| Crystal | Space group | Case | Functional | Result | expt. |
|---|---|---|---|---|---|
| fcc elemental silver | - | ε_biax = -0.75% in the (110) plane | SCC-DFTB (tight binding) | volume 19.2 Å³ per atom | unstrained Ag (Fm-3m): volume 17.06 Å³/atom (diffraction) |
| HfS4Se2Sn2 | P-3m1 | - | rVV10 | lowest optical phonon at the zone centre (negative if imaginary) 19.84 cm⁻¹ | - |
| potassium calcium cadmium antimonide K2CaCdSb2 | P-4m2 | - | LDA | volume 31.9 Å³ per atom | - |
| Li2Be2PAs | P-6m2 | - | N12 | elastic constant C13 18.59 GPa; elastic constant C33 40.17 GPa; elastic constant C44 29.38 GPa; Poisson's ratio (Hill average) 0.175; longitudinal speed of sound in a polycrystal 6.478 km/s; transverse speed of sound in a polycrystal 4.066 km/s | - |
| palladium gold oxide PdAuO2 | P2/m | - | PBEsol+DMFT | computed band gap 0.00 eV | - |
| B2MgO6Si | R-3 | - | HSE06 | lowest optical phonon at the zone centre (negative if imaginary) 287.2 cm⁻¹ | - |
| nickel copper antimonide NiCuSb2 | P-3m1 | - | PET-OMat-S (machine-learned potential) | formation energy -0.15 eV per atom | - |
| lithium radium antimonide Li4RaSb2 | R-3m | ε_biax = -0.5% in the (0001) plane | PBEsol | energy relative to the unstrained cell 0.303 meV/atom; mean in-plane stress, positive in tension -0.400 GPa | - |